Calculated properties

Compound; Space group; System; measured; Theory; Remark; Result
AlGaTi2; Cmmm; v_Al^0 center, supercell of 32 atoms; -; r²SCAN; -; density of states within about 0.4 eV of the Fermi level 0.777 states/eV per atom
diamond-cubic Ge; Fd-3m; -; volume = 22.63 Å³/atom (298 K, diffraction); DFT-LDA; -; volume 22.8 Å³/atom
Ga3Sn; Cm; Zn substituting for Ga (site 1 of 3), 1 in 24; -; r²SCAN; -; density of states within about 0.4 eV of the Fermi level 0.248 states/eV per atom
alpha-V2O5; -; -; volume = 12.65 Å³/atom (diffraction); r2SCAN+D3(BJ); -; volume 12.4 Å³/atom
Ir2BaP2; I4/mmm; -; a = 3.947, c = 12.559 Å (ThCr2Si2-type tetragonal, single crystal, single-crystal X-ray diffraction); GGA-PBEsol; -; "lattice constant a 3.940 Å; lattice constant c 12.51 Å; density 9.978 g/cm³; mean distance to the nearest neighbour 2.552 Å; shortest distance between two atoms 2.356 Å"
Pb6S5Se; C2/m; -; -; PET-OMat-S (machine-learned potential); -; volume 27.6 Å³/atom
hexagonal CdSe (10-10) surface; -; slab thickness = 11.2 Å; CdSe (wurtzite, P63mc): ionisation energy = 6.62 eV (photothreshold); GGA-PBE; -; ionization energy 5.63 eV
NaMnO2; P2/c; neutral Mn vacancy, 32-atom cell; -; r²SCAN; -; "net spin moment of the cell 1 μB; largest spin moment on one atom 3.199 μB"
bixbyite In2O3; Ia-3; Cd_In center (site 2 of 2), 1-in-16 replacement; In2O3 (Ia-3): optical gap = 3.75 eV (direct, undoped); DFT-LDA; -; "computed widest gap near the Fermi level 0.566 eV; computed gap between filled and empty levels 0.000 eV"
WMoSe4; Pmmn; -; -; PBE+D3(BJ); -; energy of formation -0.62 eV/atom
FeSe; P4/nmm; sheet, 2 layers; -; DFT-LDA; doubtful; density of states within about 0.2 eV of the Fermi level 0.725 states/eV per atom
wurtzite CuCl (10-10) surface; -; slab thickness = 9.9 Å; -; GGA-PBE; -; electron affinity 4.19 eV
Mo2WNbS8; Pmm2; -; -; GGA-PBEsol; -; density of states within about 0.4 eV of the Fermi level 0.226 states/eV per atom
2H-SiC (10-10) surface; -; slab thickness 13.3 Å, H-passivated; bulk SiC (2H, P63mc): band gap = 3.2 eV; HSE06@PBE; -; computed band gap 3.59 eV
Ni3Ta (100) surface; Pmmn; slab thickness = 4.3 Å; -; GGA-PBE; doubtful; density of states within about 0.2 eV of the Fermi level 0.756 states/eV per atom
ZnCdCl4; -; ultrathin sheet; -; GGA-PBEsol; -; computed band gap 3.93 eV
ZnK4CSe; R3m; -; -; MACE-MPA-0 (machine-learned potential); -; volume 32.2 Å³/atom
H3OF; Pnma; sheet, 1 layer; -; HSE06@PBE; -; computed band gap 9.20 eV
CdCl2; R-3m; ultrathin sheet, 2-layer slab; -; PBE+D3(BJ); -; ionization energy 7.99 eV
Nb2CN; Pm; Ta_Nb center (site 5 of 8), 1-in-16 replacement; -; GGA-PBEsol; doubtful: the cells may differ in a second way, such as a distortion that only some of them made, so their differences needn't come from the stated change; substitution energy -0.05 eV
Hf2SSe3; P-3m1; As substituting for S, 1 in 6; -; r2SCAN+D3(BJ); -; "lattice constant a 7.422 Å; lattice constant c 6.096 Å; mean distance from the doped site to its 3 nearest neighbours 2.636 Å; change in volume per atom -0.797 %"
Al2AgCo; P4/mmm; -; -; GGA-PBEsol; -; "density of states within about 0.2 eV of the Fermi level 0.350 states/eV per atom; spin polarisation near the Fermi level 4.08 %; largest spin moment on one atom 0.503 μB"
Si2CGe; R3m; neutral C vacancy (site 1 of 2), 32-atom cell, from the pure elements; -; GGA-PBEsol; -; defect formation energy 1.28 eV
Sn2GaY2As (010) surface; Amm2; slab thickness = 4.4 Å; -; GGA-PBE; doubtful; density of states within about 0.2 eV of the Fermi level 0.502 states/eV per atom
TiSe (010) surface; Pnma; slab thickness = 5.1 Å; -; SevenNet-l3i5 (machine-learned potential); -; surface energy 0.78 J/m2
LaSH; P4/nmm; -; -; r2SCAN+SOC; -; hole mass (harmonic mean over directions) 0.503 m_e
CuHf2Sb3; P-4m2; Mg substituting for Cu, 1 in 4; -; GGA-PBE; -; "lattice constant a 3.947 Å; lattice constant c 8.584 Å; mean distance from the doped site to its 8 nearest neighbours 2.972 Å; change in volume per atom 1.561 %"
Al2Sc3N5 (110) surface; I4/mmm; slab thickness = 6.5 Å; -; GGA-PBEsol; -; "mean distance to the nearest neighbour 2.061 Å; distance between the film's outermost nuclei 4.400 Å; shortest distance between two atoms 1.947 Å"
AlN; -; O_N center, x_O = 25%; -; TPSS; doubtful: the moment doesn't fit the electron count, so bands are partly filled on this k-mesh; "net spin moment of the cell 0.697 μB; largest spin moment on one atom 0.101 μB"
AlScN2; P4/mmm; -; -; HSE; -; computed band gap 1.83 eV
SrLaBi; I4/mmm; (100) surface, 9.8 Å film; -; GGA-PBE; -; surface energy 0.61 J/m2
MgO (110) surface; -; slab thickness = 9.0 Å; bulk MgO (Fm-3m): band gap = 7.7 eV (direct, optical); r2SCAN+D4; -; computed smallest direct gap 2.685 eV